Simulation summary

PbSc2B2O7 (space group R32) (+2% strain applied along the [0001] axis) was studied in WC, where its calculated E_g^dir equals 4.196 eV.
Experiment gives Bi0.5Na0.5TiO3 (rhombohedral perovskite, R3c) a band gap of 3.07 eV (powder, UV-vis absorption). Within r²SCAN, sodium bismuth titanate (space group R3) is found to have a calculated E_g^dir of 3.187 eV.
As measured, CsPbBrCl2 (alloy, Pnma) has a band gap of 2.88 eV. CsPbBrCl2 perovskite (space group P4/mmm) was studied in GW (G0W0@PBE), where its calculated E_g^dir equals 2.877 eV.
ordered Ca0.5Sr0.5SnO3 (space group Amm2) was studied in HSE06@PBE, where its calculated E_g^dir equals 4.047 eV.
antimony telluride (space group Pnma) (-2.4% strain applied along the [001] axis) was studied in HSE06@PBE (remark: doubtful: the step to a band edge, which was taken from another method's bands, may not hold here), where its calculated E_g^dir equals 0.661 eV.
Measurements on HfO2 (monoclinic, P21/c) at ambient pressure find a smallest direct gap of 5.61 eV (powder, 300 K, diffuse reflectance). Within GW (G0W0@PBE), tetragonal hafnium oxide (external pressure of 12 GPa) is found to have a calculated E_g^dir of 6.472 eV.
In the lab, BiSBr (Pnma) shows a smallest direct gap of 2.03 eV (film, photothermal deflection spectroscopy). demicheleite-(Br) (bismuth sulfobromide) (uniaxial ε_[010] = +2.25%, ε_⊥ = 0) was studied in LDA, where its calculated E_g^dir equals 1.774 eV.
BaPbS2 (space group R-3m) was studied in GW (G0W0@PBE), where its calculated E_g^dir equals 2.476 eV.
In experiments on SnO2 (rutile, P42/mnm), the band gap is 3.7 eV (0 K). Within HSE06, tin dioxide (space group P4_2/nmc) is found to have a calculated E_g^dir of 2.301 eV.
BaSrZr2O6 (space group P4/mmm) (at 6 GPa) was studied in HSE06@PBE, where its calculated E_g^dir equals 5.474 eV.
SrO2 (space group I4/mmm) (at 4 GPa) was studied in HSE06, where its calculated E_g^dir equals 4.690 eV.
Within r²SCAN, Sr2SnTiO6 (space group I4/m) is found to have a calculated E_g^dir of 3.612 eV.
LaSH (space group P4/nmm) was studied in HSE06, where its calculated E_g^dir equals 0.746 eV.
As measured, Ba2BiTaO6 (R-3) has a band gap of 3.2 eV (film, 40 nm, optical absorption). Within PBE, rhombohedral Ba2BiTaO6 (ε_biax = +2% in the (0001) plane) is found to have a calculated E_g^dir of 2.514 eV.
Within PBEsol+D3, antifluorite beryllium carbide is found to have a calculated E_g^dir of 4.185 eV.
Within PBEsol, LaCuS2 (space group P2_1/c) (+1% strain applied along the [010] axis) is found to have a calculated E_g^dir of 1.155 eV.
rock-salt magnesium sulfide (ε_biax = -1.5% in the (001) plane) was studied in BLYP+D3, where its calculated E_g^dir equals 3.779 eV.
Within HSE06, SnSi11 (space group Cm) (external pressure of 6 GPa) (remark: doubtful: the step to a band edge, which was taken from another method's bands, may not hold here) is found to have a calculated E_g^dir of 0.497 eV.
As measured, NaNbO3 (Pbcm) has a smallest direct gap of 4.45 eV (295 K, spectroscopic ellipsometry). sodium niobate (space group Amm2) was studied in HSE06, where its calculated E_g^dir equals 4.366 eV.
ScGe2SbTe5 (space group P3m1) (+2.4% biaxial strain in (0001), no Poisson relaxation) was studied in LDA, where its calculated E_g^dir equals 0.396 eV.
Al5P3As2 (space group R3m) (-1% uniaxial strain along [0001]) was studied in HSEsol, where its calculated E_g^dir equals 2.837 eV.
Sn6SiO8 (space group P6_3mc) (ε_biax = -1.6% in the (0001) plane) was studied in PBE+D3, where its calculated E_g^dir equals 1.410 eV.
Within optB88-vdW, ordered Hf0.5Ti0.5O2 (space group Pmmn) (external pressure of 2 GPa) is found to have a calculated E_g^dir of 2.241 eV.
In the lab, unstrained BaZrO3 (cubic perovskite, Pm-3m) shows a smallest direct gap of 4.89 eV (UV-visible transmittance). Within PBEsol, cubic barium zirconate (space group Pm-3m) (-2.4% strain applied along the [001] axis) is found to have a calculated E_g^dir of 3.197 eV.